Computed values

DFT-PBE gives the (11-20) surface of HgZnS2 [P3m1] (3.9 Å film) an electron affinity of 3.81 eV.

LAK predicts that the (001) surface of LiI [Fm-3m] (5.9 Å film) has an electron affinity of 1.32 eV. In experiments on LiI (Fm-3m), the electron affinity is 1.4 eV.

DFT-PBEsol predicts that a (10-10) slab of wurtzite ZnSe (6.9 Å thick film) has an electron affinity of 3.82 eV. Experiment gives ZnSe (F-43m) an electron affinity of 4.09 eV (approximate value).

DFT-r2SCAN gives a (110) slab of ScInN2 [P4/mmm, #123] (9.1 Å thick film) an electron affinity of 3.54 eV.

PBE+D3 predicts that a sheet of BiSb3Se2Te4 [Pm, #6] (2-layer-thick film) (remark: doubtful) has an electron affinity of 3.25 eV.

DFT-HSE06 gives a (001) slab of InAs [Pa-3, #205] (11.1 Å thick film) an electron affinity of 4.24 eV. When InAs (F-43m) is measured, the electron affinity is 4.9 eV.

DFT-PBE gives the (001) surface of BiAsO4 [I41/a] (8.9 Å film) an electron affinity of 4.74 eV.

HSE06@PBE predicts that a (010) slab of Ta2O5 [Cmmm, #65] (19.5 Å thick film) has an electron affinity of 3.97 eV. Experiment gives Ta2O5 (phase not stated) an electron affinity of 3.3 eV.

PBE+D3 gives a (110) slab of MgCdSe2 [I-42d, #122] (4.2 Å thick film) an electron affinity of 3.59 eV.

DFT-PBEsol gives a (001) slab of CdBiS2Cl [Pnma, #62] (12.5 Å thick film) an electron affinity of 4.13 eV.

PW91 gives a (11-20) slab of MgZnTe2 [P3m1, #156] (6.7 Å thick film) an electron affinity of 3.34 eV.

rev-vdW-DF2 predicts that a sheet of InGaSe2 [P3m1, #156] (2-layer-thick film) (remark: doubtful) has an electron affinity of 5.04 eV.

revPBE+D3(BJ) predicts that a (110) slab of SrCaPCl [P4/mmm, #123] (6.1 Å thick film) has an electron affinity of 2.01 eV.

PBE+D3(BJ) gives the (001) surface of SnGe2O6 [C2/c] (5.3 Å film) an electron affinity of 5.72 eV.

DFT (LDA) gives a (11-20) film of K2PtC2 (thickness t ≈ 10 Å (ordered-cell indices)) an electron affinity of 2.03 eV.

r²SCAN+rVV10 predicts that a sheet of ZrSnS2Se2 [P2/m, #10] (2-layer-thick film) has an electron affinity of 6.38 eV.